First-principles data

At the B3LYP level, B1 ScN shows a lattice constant a of 4.522 Å. In experiments on it, a = 4.496 Å (NaCl type, 298 K).
At the PBE0 level, Pd2In3 [P-3m1] shows a lattice constant a of 4.566 Å and a lattice constant c of 5.541 Å. Measurements on it find a = 4.537, c = 5.508 Å.
At the r2SCAN meta-GGA level, antifluorite K2O shows a lattice constant a of 6.360 Å. Experimentally, it has a = 6.449 Å (antifluorite).
According to revPBE, demicheleite-(Br) (BiSBr) (remark: it relaxed far from the starting structure) has a lattice constant a of 9.126 Å, a lattice constant b of 4.170 Å and a lattice constant c of 12.954 Å. Experiment gives it a = 8.155, b = 4.064, c = 9.86 Å (powder X-ray diffraction, on the paper's own axes).
According to r²SCAN-L, kesterite Cu2ZnGeS4 [I-4, No. 82] has a lattice constant a of 5.325 Å and a lattice constant c of 10.554 Å. In the lab, it shows a = 5.342, c = 10.51 Å (X-ray diffraction).
According to SCAN, orthorhombic Cr7C3 has a lattice constant a of 4.468 Å, a lattice constant b of 6.820 Å and a lattice constant c of 12.040 Å. In the lab, it shows a = 4.526, b = 7.01, c = 12.142 Å (diffraction, on the paper's own axes).
At the DFT (PBEsol) level, δ-TiH2 shows a lattice constant a of 4.376 Å. In the lab, TiH2 (Fm-3m) shows a = 4.454 Å (CaF2 type).
According to DFT (PBE), marcasite-type CrSb2 has a lattice constant a of 6.039 Å and a lattice constant b of 6.908 Å. Experimentally, it has a = 6.025, b = 6.871 Å (marcasite, X-ray diffraction, on the paper's own axes).
At the DFT-LDA level, BaGa2Ge2O8 [P21/c, No. 14] shows a lattice constant a of 8.650 Å, a lattice constant b of 9.822 Å, a lattice constant c of 9.260 Å and a cell angle β of 90.39 degrees.
At the rev-vdW-DF2 level, delta-AlO(OH) [Pmn21, No. 31] shows a lattice constant a of 2.852 Å, a lattice constant b of 4.235 Å and a lattice constant c of 4.740 Å. In experiments on it, a = 2.83 Å (single crystal, 295 K, single-crystal X-ray diffraction, on the paper's own axes).
At the PBE0 level, LuCo3 [R-3m] shows a lattice constant a of 5.122 Å and a lattice constant c of 23.801 Å. In the lab, LuCo3 (R-3m) shows a = 4.955, c = 24.101 Å (PuNi3 type, X-ray diffraction).
According to PBE0, Mn2Mo3O8 [P63mc] has a lattice constant a of 5.761 Å and a lattice constant c of 10.325 Å. As measured, Mn2Mo3O8 (P63mc) has a = 5.795 Å (Zn2Mo3O8 type, hexagonal).
According to DFT (PBE), cubic AlN [F-43m, No. 216] has a lattice constant a of 4.403 Å. When AlN (F-43m) is measured, a = 4.38 Å (zincblende).
At the r²SCAN0 level, Ca2AlNbO6 [P21/c] shows a lattice constant a of 5.333 Å, a lattice constant b of 5.392 Å, a lattice constant c of 9.248 Å and a cell angle β of 125.09 degrees. Experimentally, Ca2AlNbO6 (P21/c) has a = 5.374, b = 5.414 Å (X-ray powder diffraction, on the paper's own axes).
At the PBE+D3 level, rhombohedral AgTaO3 [R3c, No. 161] shows a lattice constant a of 5.527 Å and a lattice constant c of 13.840 Å. Experiment gives it a = 5.528, c = 13.716 Å (diffraction).
According to BEEF-vdW, Re4Si7 [Cm, No. 8] has a lattice constant a of 23.222 Å, a lattice constant b of 3.151 Å, a lattice constant c of 8.334 Å and a cell angle β of 92.70 degrees.